First-principles data

compound	symmetry	case	method	remark	result	experimental value
HfTi2SiO8	Cmm2	at 3 GPa	DFT-r2SCAN	-	volume 10.1 Å³ per atom	-
Mg$_{3}$Ir$_{2}$RhIn$_{3}$	P$\bar{6}$2m, No. 189	-	DFT-HSE06	-	formation energy -0.38 eV per atom	-
Nb$_{3}$Pd	Pm$\bar{3}$n, No. 223	-	optPBE-vdW	-	density of states within about 0.2 eV of the Fermi level 1.219 states/eV per atom; shear modulus (Hill average) 67.41 GPa; Young's modulus (Hill average) 180.2 GPa; elastic constant C11 335.1 GPa; elastic constant C12 107.8 GPa; elastic constant C44 46.84 GPa	-
Tl$_{4}$InBr$_{3}$I$_{2}$	C2/m, No. 12	-	DFT-r2SCAN	-	density 5.948 g/cm³; mean distance to the nearest neighbour 3.285 Å; lattice constant a 17.15 Å; lattice constant b 4.709 Å; lattice constant c 12.22 Å; β of the conventional cell 126.2 °	-
MgLaCu2	Fm-3m	+2.4% biaxial strain in the (111) plane	DFT-HSE06	doubtful	energy relative to the unstrained cell 2.103 meV/atom	-
ScReNi$_{4}$	F$\bar{4}$3m, No. 216	-	WC	-	magnetic moment 0.44 μB per atom	-
Li$_{2}$GeSSe$_{2}$	Imm2, No. 44	-	DFT-r2SCAN	-	hole mass (harmonic mean over directions) 0.804 m_e	-
VMoN	Imma, No. 74	-	WC	-	calculated band gap 0.00 eV	-
VIrGe	F$\bar{4}$3m, No. 216	-	LAK	-	formation energy -0.63 eV per atom	-
SrAl	R$\bar{3}$m, No. 166	-	DFT-HSE06	-	calculated band gap 0.00 eV	-
H3BOF4	P-1	at 3 GPa	r²SCAN+D3(BJ)	-	lowest optical phonon at the zone centre (negative if imaginary) 98.15 cm⁻¹	-
InCdF3	Pm-3m	-	DFT (LDA)	-	lowest optical phonon at the zone centre (negative if imaginary) -106.7 cm⁻¹	-
Sr$_{2}$ZrPbO$_{6}$	P2$_{1}$/c, No. 14	-	DFT-PBEsol	-	formation energy -2.59 eV per atom	-
ordered CdSe$_{0.25}$S$_{0.75}$	Amm2, No. 38	-	Stillinger-Weber (force field)	-	energy of mixing from CdS and CdSe in the P42/mnm structure 3.412 meV/atom	-
Ca2La2CuAgP4	Cm	-	r²SCAN+rVV10	-	hole mass (harmonic mean over directions) 0.378 m_e	-
LiLa2NbO6	P21/c	+0.5% biaxial strain in the (001) plane	DFT-PBEsol	-	volume 12.7 Å³ per atom	-
LaScTa2O8	C2	-	PBE0-1/3	-	lowest optical phonon at the zone centre (negative if imaginary) 88.56 cm⁻¹	-
rock-salt ZnO	Fm$\bar{3}$m, No. 225	+0.75% isotropic strain within the (110) plane	DD-RSH-CAM	-	calculated smallest direct gap 4.485 eV	unstrained ZnO (P63mc): band gap 3.44 eV (0 K, direct)
ordered Cd$_{0.2}$Mg$_{0.6}$Zn$_{0.2}$S$_{0.2}$Te$_{0.8}$	Cm, No. 8	-	MACE-MPA-0 (machine-learned potential)	-	transverse speed of sound in a polycrystal 1.898 km/s; elastic Debye temperature 200.4 K	-
HfSnPtS$_{6}$	P312, No. 149	-	r²SCAN+rVV10	-	lattice constant a 6.209 Å; lattice constant c 5.977 Å; density 5.697 g/cm³; mean distance to the nearest neighbour 2.442 Å; mean distance from S to its 3 nearest neighbours 2.510 Å	-
ε-InSe	-	shear strain of +2.25% between the [1$\bar{1}$00] and [0001] directions	DFT (LDA)	without LO-TO splitting	highest zone-center phonon 231 cm⁻¹	unstrained InSe (P-6m2): highest zone-centre phonon 226 cm⁻¹ (Raman scattering)
Cs$_{2}$SrCdCl$_{6}$	Fm$\bar{3}$m, No. 225	-	PBEsol+D3(BJ)	-	lowest optical phonon at the zone centre (negative if imaginary) -42.15 cm⁻¹; mean electronic relative permittivity 3.024; long-wavelength refractive index (mean over directions) 1.739; birefringence (extraordinary less ordinary index) 0.000	-
Hf2ReS3Te3	P3m1	-	r²SCAN+rVV10	-	calculated band gap 0.00 eV	-
LaWN$_{3}$	Cmcm, No. 63	-	optB88-vdW	-	volume 15.5 Å³ per atom	-
NbNiCu$_{2}$	P4mm, No. 99	-	DFT-PBEsol	-	elastic constant C13 173.2 GPa; elastic constant C33 206.5 GPa; elastic constant C44 121.3 GPa; Poisson's ratio (Hill average) 0.364; longitudinal speed of sound in a polycrystal 5.325 km/s; transverse speed of sound in a polycrystal 2.463 km/s	-
Sc$_{2}$HfInC	P4/mmm, No. 123	-	r²SCAN+rVV10	doubtful: it includes the strain energy of another functional's geometry	formation energy -0.77 eV per atom	-
Hf$_{2}$NbC$_{3}$	P$\bar{3}$m1, No. 164	-	MACE-MPA-0 (machine-learned potential)	-	bulk modulus 295 GPa	-
Mg$_{2}$TaCu	I4/mmm, No. 139	-	DFT (LDA)	-	calculated band gap 0.00 eV	-
TaPt$_{2}$SSe$_{5}$	P3m1, No. 156	at a pressure of 3 GPa	rVV10	-	volume 20.9 Å³ per atom	-
La$_{3}$Zn$_{2}$Ga	P4/mmm, No. 123	+1.5% isotropic strain within the (100) plane	DFT-HSE06	-	density of states within about 0.2 eV of the Fermi level 0.873 states/eV per atom; energy relative to the unstrained cell 2.159 meV/atom; mean in-plane stress, positive in tension 0.954 GPa	-
Pb$_{3}$Zr$_{2}$SnO$_{9}$	P3m1, No. 156	fixed Pb$_{3}$Zr$_{2}$TiO$_{9}$ cell	mBEEF	-	calculated smallest direct gap 3.562 eV	-
AgBi$_{3}$O$_{6}$	P2/m, No. 10	fixed CuBi$_{3}$O$_{6}$ cell	DFT-HSE06	without LO-TO splitting	highest zone-center phonon 618 cm⁻¹	-